Calculated properties

Crystal; Space group; Theory; Remark; Result; lab value
NaFe2VN4; Pmn21; DFT-r2SCAN; -; "density 4.21 g/cm³; energy above competing phases 47 meV/atom; cohesive energy 4.75 eV/atom"; -
EuSO4; I41/a; r2SCAN+rVV10; -; net magnetic moment 1.17 μB per atom; -
Pd₂CrO₅; C2/m; DFT-r2SCAN; -; volume 15.2 Å³ per atom; -
LuFeCo; Cmcm; DFT-r2SCAN; -; volume 15.3 Å³ per atom; -
hcp cadmium metal; -; DFT-r2SCAN; -; "density 8.44 g/cm³; energy above competing phases 0 meV/atom; cohesive energy 1.07 eV/atom; states at Fermi level 0.23 per eV per atom"; density = 8.6 g/cm³ (hexagonal), cohesive energy = 1.16 eV per atom (sublimation energy)
LaPt₅As; R-3m; DFT-r2SCAN; -; net magnetic moment 0.00 μB per atom; -
I-copper tungsten sulfide; -; DD-r2SCANH with spin-orbit coupling; -; excess of the least direct gap over the band gap by DD-r2SCANH 0.33 eV; -
FeBr₂ (ferrous bromide); Pnnm; r2SCAN+U+rVV10; -; "largest atomic moment 3.62 μB; magnetisation 0.00 T; lead of parallel spins over the best other order -35 meV per magnetic atom"; FeBr2 (P-3m1): ordered moment = 4.2 μB (for Fe, 4.2 K), saturation moment per atom = 1.416 μB (in a saturating field, 4.2 K, magnetization above the metamagnetic transition at 3.15 T)
KZnAs; P-6m2; DFT-PBE; -; net magnetic moment 0.00 μB per atom; -
Fe11Co3Zn2; Pm-3m; DFT-r2SCAN; -; formation energy -0.07 eV per atom; -
LiIrSi; P4/nmm; DFT-PBE; -; volume 16.4 Å³ per atom; -
hexagonal perovskite cesium trichlorocuprate(II); P6₁22; r2SCAN+rVV10; the magnetic order is undecided; "largest atomic moment 0.58 μB; magnetisation 0.09 T"; ordered moment = 0.58 μB (hexagonal, for Cu, 4.2 K)
Tl₂ThCl₆; P312; DFT-HSE06; -; calculated least direct gap 4.15 eV; -
YMg₂Ni₉; R-3m; DFT-r2SCAN; -; net magnetic moment 0.27 μB per atom; -
LaBeH₅; Imm2; DFT-r2SCAN; -; "density 4.21 g/cm³; energy above competing phases 0 meV/atom; states at Fermi level 0.04 per eV per atom"; -
GdCu2BSe4; P3121; r2SCAN+rVV10; -; formation energy -0.75 eV per atom; -